At the r²SCAN level, Zn$_2$AlNO$_2$ (space group Cmc2$_1$) shows a computed energy gap of 2.30 eV.
At the HSE06 level, IrInF$_6$ (space group R$\bar{3}$m) shows a computed energy gap of 3.96 eV.
According to PBEsol+SOC, LiCoCl$_3$ (space group Cmc2$_1$) (FM state) has a largest single-site spin moment (m$_{max}$) of 2.421 Bohr magnetons and a maximum absolute site-resolved orbital moment m$_{orb}$ of 0.176 Bohr magnetons.
At the MACE-MPA-0 (machine-learned potential) level, CaZnPH (space group P6$_3$mc) shows an elastic stiffness constant C$_{44}$ of 46.18 GPa, a VRH Poisson's ratio of 0.212, a longitudinal sound velocity v$_l$ (polycrystalline) of 6.088 km s⁻¹, a transverse acoustic velocity v$_T$ in polycrystalline form of 3.680 km s⁻¹ and a θ$_D$ from the mean sound velocity of 473.2 K.
At the r²SCAN level, Ga4SnSb2Se (space group I-42m) shows an elastic stiffness constant C$_{33}$ of 79.91 GPa, an elastic stiffness constant C$_{44}$ of 38.53 GPa, a VRH Poisson's ratio of 0.248, a longitudinal sound velocity v$_l$ (polycrystalline) of 4.148 km s⁻¹, a transverse acoustic velocity v$_T$ in polycrystalline form of 2.402 km s⁻¹ and a θ$_D$ from the mean sound velocity of 261.7 K.
At the SevenNet-l3i5+D3(BJ) (machine-learned potential) level, Cu$_5$FCl$_4$ (space group I4/mmm) (remark: without LO-TO splitting) shows a highest Γ-point phonon frequency of 260 1/cm.
At the HSE06 level, UCu$_2$P$_2$O$_{10}$ (space group C2/m) (under biaxial strain of +3% in the (010) plane, other dimensions fixed) shows a computed energy gap of 3.68 eV.
At the DD-r2SCANH level, La$_2$Se$_2$HF (space group P$\bar{6}$m2) shows a computed E$_g$^dir of 3.355 eV.
According to LAK, Hg$_2$ZnSb$_2$ (space group P3m1) (under biaxial strain of +1% in the (0001) plane, other dimensions fixed) has an average DOS within approximately ±0.2 eV of the Fermi level of 0.405 states/eV per atom.
At the PBEsol level, Ru (space group Fm-3m) shows a volume per atom of 13.4 A^3/atom. Measurements on Ru (P63/mmc) find a volume of 13.57 Å³/atom (diffraction).
At the GFN1-xTB (tight binding) level, Nb7Ru (space group Im-3m) (+4.5% uniaxial strain along [001]) shows an energy relative to the unstrained structure of 12.33 meV/atom and an applied uniaxial stress (σ > 0 for tension) of 4.592 GPa.
At the PBEsol level, Cr$_2$TaNbC$_4$ (space group Imma) (Imma configuration, 62% heteroatomic pairs) (remark: not the ground state) shows a formation energy of -0.20 eV atom⁻¹.
At the HSE06+D3(BJ) level, KSbBr$_4$ (space group C2/m) shows a computed energy gap of 2.27 eV.
At the PBEsol level, CoCu (space group Cmmm) (under 2 GPa pressure) shows an average DOS within approximately ±0.2 eV of the Fermi level of 1.019 states/eV per atom, a mean Fermi velocity ⟨v$_F$⟩ of 3.145 10⁵ m/s, a spin polarization P close to the Fermi level of -66.45 %, a largest single-site spin moment (m$_{max}$) of 1.530 Bohr magnetons and an enthalpy difference with respect to the P3m1 structure of 140.1 meV/atom.
At the vdW-DF-C09 level, TiV$_3$Cr$_8$ (space group P$\bar{4}$m2) (remark: doubtful: it includes the strain energy of another functional's geometry) shows a formation energy of 0.00 eV atom⁻¹.
According to AM05, Fe$_4$Ga$_3$Ge (space group P4/mmm) (remark: doubtful: it includes the strain energy of another functional's geometry) has a formation energy of -0.12 eV atom⁻¹.
According to MS1, Mo$_4$GaTe$_4$Se$_4$ (space group F$\bar{4}$3m) has a formation energy of -0.44 eV atom⁻¹.
According to r²SCAN, Sr$_2$ZrSnO$_6$ (space group C2/m) has a conduction-band effective mass of 0.53 m0.
According to vdW-DF2, TiCo7 (space group Fm-3m) (remark: doubtful: it includes the strain energy of another functional's geometry) has a formation energy of -0.01 eV atom⁻¹.
According to PET-OMat-S (machine-learned potential), wolframite-type NiMoO4 (space group P2/c) has a volume per atom of 10.9 A^3/atom.
At the HISS level, USiS (space group P4/nmm) (+1.6% (001) biaxial strain) shows a computed energy gap of 0.00 eV.
At the CHGNet 0.3.0 (machine-learned potential) level, LiCoSi$_2$O$_6$ (space group R3) (remark: without LO-TO splitting) shows a highest Γ-point phonon frequency of 757 1/cm.
At the HSE06 level, Ta4MgC2As (space group P-6m2) shows a computed energy gap of 0.00 eV.
At the HISS+SOC level, Lu$_2$AsTe (space group P6$_3$/mmc) shows a computed energy gap of 0.00 eV.
According to MS1, MgIr$_2$Si$_2$ (space group Pmmn) (remark: doubtful: it includes the strain energy of another functional's geometry) has a formation energy of -0.44 eV atom⁻¹.
According to BLYP, MgLaIrGe$_2$ (space group I$\bar{4}$m2) has an average DOS within approximately ±0.2 eV of the Fermi level of 0.515 states/eV per atom.
At the HSE06 level, SrRu$_2$O$_6$ (space group P$\bar{3}$1m) (+0.75% (11$\bar{2}$0) biaxial strain) shows a computed energy gap of 0.00 eV. When unstrained SrRu2O6 (P-31m) is measured, the band gap is 0.4 eV (single crystal, 10 K, Ru L3 RIXS).
According to MACE-MPA-0 (machine-learned potential), Rh$_3$Co$_2$ (space group R$\bar{3}$m) has a volume per atom of 13.2 A^3/atom.
According to r²SCAN, NiMoF$_6$ (space group R$\bar{3}$) (+2.4% [0001] uniaxial strain) has a volume per atom of 12.6 A^3/atom.
According to PBEsol, Mn$_2$Pd$_3$Ni (space group C2/m) has a magnetic moment per atom of 1.51 μB per atom.
At the optB88-vdW+SOC level, Cs₂RuF₆ (space group P3̄m1) (remark: doubtful: so small a gap may close between the k-points) shows a computed energy gap of 0.03 eV.
At the PBEsol level, FeCl$_2$F$_6$ (space group R$\bar{3}$) (under 4.5 GPa pressure) shows an average DOS within approximately ±0.2 eV of the Fermi level of 0.524 states/eV per atom, a spin polarization P close to the Fermi level of 92.31 % and a largest single-site spin moment (m$_{max}$) of 2.151 Bohr magnetons.